Relaxed structures from a DFT study of Co on Ga's site in Ga2O3 (R-3c)

They can include metastable forms and reference structures, such as a clean host or a free molecule. Learned potentials proposed many of the starting structures, and made any amorphous part.

A periodic cell (CoGa31O48), relaxed in DD-RSH-CAM with forces of up to 0.28 eV/Å left:
80
Lattice="-4.9855 -8.6352 0 -9.971 0 0 -4.9855 -2.8784 -8.9624" pbc="T T T"
Ga -14.953 -8.635 -8.671
Ga -9.961 -8.661 -8.645
Ga -12.486 -4.313 -8.645
Ga -7.456 -4.297 -8.644
O -13.967 -10.08 -7.851
O -16.695 -8.766 -7.852
O -14.196 -7.058 -7.851
O -9.016 -10.12 -7.817
O -11.705 -8.76 -7.847
O -9.214 -7.069 -7.84
O -11.484 -5.755 -7.841
O -6.496 -5.76 -7.848
O -14.22 -4.403 -7.816
O -9.204 -4.445 -7.841
O -11.703 -2.747 -7.847
O -6.666 -2.747 -7.815
Ga -12.462 -7.198 -7.02
Ga -7.473 -7.199 -7.02
Ga -9.968 -2.878 -7.02
Co -4.98 -2.882 -6.879
Ga -17.468 -10.08 -6.451
Ga -12.447 -10.088 -6.45
Ga -14.949 -5.739 -6.451
Ga -9.97 -5.758 -6.434
O -15.724 -10.21 -5.612
O -10.7 -10.233 -5.632
O -13.213 -8.519 -5.61
O -8.232 -8.509 -5.606
O -15.93 -7.186 -5.611
O -10.947 -7.2 -5.604
O -13.219 -5.893 -5.607
O -8.23 -5.887 -5.607
O -10.732 -4.193 -5.605
O -5.731 -4.156 -5.632
O -13.478 -2.889 -5.63
O -8.458 -2.876 -5.606
Ga -14.955 -8.637 -4.791
Ga -9.962 -8.637 -4.785
Ga -12.467 -4.328 -4.784
Ga -7.481 -4.312 -4.785
Ga -12.461 -7.203 -4.186
Ga -7.468 -7.193 -4.187
Ga -9.974 -2.875 -4.187
Ga -4.982 -2.879 -4.155
O -11.473 -8.646 -3.376
O -6.494 -8.636 -3.365
O -14.195 -7.325 -3.363
O -9.208 -7.325 -3.364
O -11.708 -5.627 -3.362
O -6.715 -5.614 -3.376
O -8.987 -4.316 -3.364
O -4.004 -4.326 -3.363
O -11.715 -3.008 -3.376
O -6.723 -3.003 -3.364
O -9.213 -1.307 -3.363
O -4.22 -1.306 -3.363
Ga -9.968 -5.759 -2.54
Ga -4.987 -5.762 -2.529
Ga -7.476 -1.436 -2.528
Ga -2.485 -1.443 -2.528
Ga -14.955 -8.636 -1.946
Ga -9.966 -8.637 -1.942
Ga -12.466 -4.322 -1.942
Ga -7.477 -4.315 -1.942
O -13.217 -8.771 -1.128
O -8.227 -8.768 -1.115
O -10.729 -7.071 -1.125
O -5.741 -7.068 -1.128
O -13.447 -5.764 -1.112
O -8.456 -5.76 -1.126
O -10.725 -4.451 -1.127
O -5.741 -4.453 -1.124
O -3.247 -2.754 -1.123
O -8.238 -2.747 -1.114
O -10.952 -1.442 -1.127
O -5.964 -1.438 -1.123
Ga -12.468 -7.207 -0.297
Ga -7.467 -7.198 -0.297
Ga -9.974 -2.874 -0.297
Ga -4.985 -2.88 -0.3

A periodic cell (CoGa31O48, charge -1, atomic moments summing to 3 μB), relaxed in DD-RSH-CAM with forces of up to 0.10 eV/Å left:
80
Lattice="-4.9855 -8.6352 0 -9.971 0 0 -4.9855 -2.8784 -8.9624" pbc="T T T"
Ga -14.953 -8.636 -8.663
Ga -9.959 -8.629 -8.658
Ga -12.459 -4.329 -8.658
Ga -7.483 -4.311 -8.657
O -8.916 -9.994 -7.88
O -14.162 -4.551 -7.879
O -6.822 -2.723 -7.877
O -14 -10.065 -7.838
O -11.697 -8.758 -7.842
O -16.667 -8.746 -7.84
O -14.195 -7.094 -7.837
O -9.204 -7.05 -7.839
O -11.472 -5.772 -7.841
O -6.503 -5.755 -7.843
O -9.225 -4.446 -7.841
O -11.703 -2.755 -7.841
Co -4.981 -2.881 -7.077
Ga -12.468 -7.206 -7.014
Ga -7.464 -7.2 -7.014
Ga -9.971 -2.87 -7.014
Ga -17.478 -10.086 -6.436
Ga -12.438 -10.095 -6.434
Ga -9.969 -5.757 -6.43
Ga -14.949 -5.726 -6.436
O -15.72 -10.21 -5.601
O -10.746 -10.171 -5.558
O -13.216 -8.517 -5.599
O -8.231 -8.501 -5.596
O -15.931 -7.189 -5.6
O -10.951 -7.191 -5.598
O -13.213 -5.898 -5.597
O -8.237 -5.894 -5.599
O -10.722 -4.195 -5.598
O -5.76 -4.229 -5.556
O -13.397 -2.878 -5.556
O -8.466 -2.881 -5.596
Ga -14.956 -8.637 -4.793
Ga -9.974 -8.634 -4.776
Ga -12.458 -4.32 -4.776
Ga -7.477 -4.324 -4.776
Ga -12.464 -7.196 -4.183
Ga -7.473 -7.198 -4.183
Ga -9.967 -2.877 -4.183
Ga -4.982 -2.879 -4.245
O -6.494 -8.639 -3.363
O -14.198 -7.325 -3.363
O -9.215 -7.32 -3.365
O -11.698 -5.623 -3.364
O -8.989 -4.326 -3.366
O -3.999 -4.315 -3.359
O -6.715 -3.01 -3.36
O -9.213 -1.306 -3.362
O -4.231 -1.308 -3.358
O -11.491 -8.626 -3.34
O -6.724 -5.64 -3.338
O -11.69 -3.003 -3.34
Ga -9.968 -5.759 -2.53
Ga -4.974 -5.753 -2.535
Ga -7.474 -1.451 -2.535
Ga -2.499 -1.437 -2.534
Ga -9.981 -8.639 -1.952
Ga -12.459 -4.308 -1.952
Ga -7.469 -4.327 -1.952
Ga -14.955 -8.636 -1.945
O -13.221 -8.775 -1.121
O -8.251 -8.769 -1.146
O -10.733 -7.069 -1.124
O -5.737 -7.07 -1.12
O -8.456 -5.765 -1.123
O -13.433 -5.743 -1.145
O -5.736 -4.453 -1.119
O -10.72 -4.447 -1.125
O -8.226 -2.769 -1.147
O -3.249 -2.749 -1.117
O -10.953 -1.437 -1.12
O -5.967 -1.443 -1.118
Ga -12.471 -7.187 -0.293
Ga -7.484 -7.211 -0.292
Ga -9.954 -2.88 -0.292
Ga -4.985 -2.881 -0.3

A periodic cell (CoGa31O48, charge -2, atomic moments summing to 2.1 μB), relaxed in DD-RSH-CAM:
80
Lattice="-4.9855 -8.6352 0 -9.971 0 0 -4.9855 -2.8784 -8.9624" pbc="T T T"
Ga -14.955 -8.638 -8.663
Ga -9.964 -8.631 -8.659
Ga -12.459 -4.326 -8.658
Ga -7.482 -4.316 -8.656
O -8.919 -9.999 -7.883
O -14.163 -4.547 -7.875
O -6.818 -2.727 -7.872
O -14.002 -10.066 -7.841
O -11.698 -8.755 -7.837
O -16.666 -8.742 -7.838
O -14.195 -7.099 -7.838
O -9.205 -7.056 -7.841
O -11.476 -5.772 -7.843
O -6.503 -5.757 -7.84
O -9.223 -4.442 -7.839
O -11.703 -2.757 -7.84
Co -4.981 -2.881 -7.08
Ga -12.47 -7.203 -7.011
Ga -7.466 -7.2 -7.011
Ga -9.972 -2.869 -7.011
Ga -17.477 -10.086 -6.439
Ga -12.434 -10.096 -6.435
Ga -9.968 -5.759 -6.433
Ga -14.948 -5.727 -6.436
O -15.72 -10.206 -5.602
O -10.742 -10.17 -5.558
O -13.215 -8.521 -5.603
O -8.23 -8.507 -5.6
O -15.929 -7.188 -5.599
O -10.948 -7.191 -5.596
O -13.215 -5.895 -5.598
O -8.236 -5.89 -5.599
O -10.724 -4.198 -5.601
O -5.76 -4.229 -5.557
O -13.403 -2.878 -5.562
O -8.462 -2.877 -5.596
Ga -14.954 -8.636 -4.792
Ga -9.969 -8.632 -4.774
Ga -12.458 -4.319 -4.777
Ga -7.479 -4.321 -4.775
Ga -4.985 -2.879 -4.25
Ga -12.464 -7.198 -4.184
Ga -7.474 -7.199 -4.185
Ga -9.969 -2.877 -4.185
O -6.495 -8.638 -3.364
O -14.197 -7.322 -3.361
O -9.216 -7.318 -3.365
O -11.7 -5.624 -3.366
O -8.99 -4.327 -3.369
O -4 -4.313 -3.362
O -6.714 -3.009 -3.357
O -9.214 -1.308 -3.362
O -4.234 -1.31 -3.358
O -11.492 -8.628 -3.34
O -6.724 -5.641 -3.339
O -11.692 -2.999 -3.34
Ga -9.97 -5.757 -2.529
Ga -4.972 -5.75 -2.536
Ga -7.477 -1.453 -2.535
Ga -2.502 -1.433 -2.534
Ga -9.982 -8.64 -1.952
Ga -12.456 -4.306 -1.954
Ga -7.466 -4.331 -1.953
Ga -14.954 -8.638 -1.946
O -13.221 -8.774 -1.119
O -8.251 -8.767 -1.144
O -10.738 -7.071 -1.124
O -5.736 -7.073 -1.12
O -8.453 -5.767 -1.12
O -13.432 -5.74 -1.146
O -5.734 -4.451 -1.117
O -10.717 -4.442 -1.124
O -8.225 -2.773 -1.148
O -3.249 -2.751 -1.118
O -10.952 -1.435 -1.116
O -5.967 -1.444 -1.114
Ga -12.475 -7.185 -0.293
Ga -7.48 -7.214 -0.289
Ga -9.951 -2.876 -0.29
Ga -4.982 -2.88 -0.298

A periodic cell (CoGa31O48, charge +4, atomic moments summing to 3.5 μB), relaxed in DD-RSH-CAM with forces of up to 0.14 eV/Å left:
80
Lattice="-4.9855 -8.6352 0 -9.971 0 0 -4.9855 -2.8784 -8.9624" pbc="T T T"
Ga -14.95 -8.625 -8.67
Ga -10.069 -8.588 -8.729
Ga -7.502 -4.446 -8.718
Ga -12.459 -4.299 -8.656
O -13.929 -10.085 -7.871
O -16.71 -8.788 -7.892
O -9.235 -7.088 -7.879
O -14.199 -7.046 -7.885
O -6.477 -5.8 -7.865
O -11.485 -5.749 -7.853
O -9.2 -4.472 -7.874
O -11.742 -8.805 -7.828
O -11.709 -2.704 -7.84
O -9.181 -10.149 -7.731
O -14.164 -4.394 -7.692
O -6.603 -2.97 -7.705
Ga -9.928 -2.908 -7.091
Ga -12.452 -7.179 -7.024
Ga -7.511 -7.219 -7.039
Co -4.951 -2.961 -6.738
Ga -14.961 -5.86 -6.463
Ga -17.301 -10.061 -6.438
Ga -12.47 -9.972 -6.367
Ga -9.964 -5.775 -6.439
O -8.25 -8.582 -5.69
O -8.362 -2.897 -5.687
O -10.724 -10.251 -5.556
O -15.638 -10.213 -5.594
O -13.238 -8.478 -5.579
O -15.955 -7.233 -5.615
O -10.952 -7.203 -5.61
O -13.234 -5.932 -5.612
O -8.219 -5.906 -5.632
O -10.706 -4.184 -5.627
O -13.401 -2.869 -5.575
O -5.652 -4.228 -5.546
Ga -9.951 -8.62 -4.792
Ga -12.429 -4.443 -4.826
Ga -7.487 -4.35 -4.772
Ga -14.953 -8.61 -4.73
Ga -9.815 -2.838 -4.292
Ga -12.464 -7.217 -4.183
Ga -7.472 -7.187 -4.214
Ga -4.991 -2.854 -3.987
O -11.647 -2.832 -3.518
O -11.473 -8.627 -3.352
O -6.496 -8.607 -3.355
O -9.198 -7.317 -3.394
O -11.732 -5.582 -3.363
O -6.717 -5.606 -3.407
O -8.981 -4.286 -3.4
O -9.187 -1.286 -3.354
O -14.203 -7.312 -3.322
O -3.956 -4.313 -3.335
O -6.74 -2.997 -3.334
O -4.196 -1.288 -3.349
Ga -5.025 -5.764 -2.579
Ga -9.966 -5.733 -2.598
Ga -7.482 -1.406 -2.515
Ga -2.502 -1.316 -2.47
Ga -9.975 -8.625 -1.973
Ga -7.498 -4.253 -1.952
Ga -14.951 -8.612 -1.917
Ga -12.578 -4.434 -1.842
O -10.667 -7.04 -1.158
O -8.5 -5.678 -1.161
O -10.793 -4.423 -1.214
O -5.754 -4.447 -1.155
O -3.252 -2.771 -1.174
O -8.237 -8.757 -1.079
O -13.505 -5.848 -1.056
O -8.271 -2.7 -1.086
O -10.961 -1.427 -1.106
O -5.982 -1.414 -1.126
O -13.251 -8.722 -1.028
O -5.808 -7.1 -1.044
Ga -12.343 -7.2 -0.385
Ga -7.584 -7.105 -0.389
Ga -10.015 -2.924 -0.372
Ga -5.021 -2.866 -0.305
